intermetallic Pd11Tl5 [P4/mmm] was studied in r²SCAN, where its E_form equals -0.2 eV/atom.
intermetallic MgPt7 [Fm-3m] was studied in GGA-PBE, where its E_form equals -0.3 eV/atom. Experiment gives it a formation enthalpy of -211.2 kJ/mol, or -0.2736 eV/atom (powder, 298 K, solution calorimetry in liquid tin).
intermetallic Pd3Ga4 [Im-3m] was studied in r²SCAN, where its E_form equals -0.4 eV/atom.
ZrCd3 [Pm-3m] was studied in r²SCAN, where its E_form equals -0.1 eV/atom.
CuFeInO4 [Cm] was studied in r²SCAN+U, where its E_form equals -1.5 eV/atom.
Within r²SCAN, Ba2Cu7S6 (barium copper sulfide) [Amm2] is found to have an E_form of -0.8 eV/atom.
Within r²SCAN, TaRhGe (tantalum rhodium germanide) [Pnma] is found to have an E_form of -0.6 eV/atom.
Within r²SCAN, intermetallic YbPtAl [Pnma] is found to have an E_form of -1.2 eV/atom.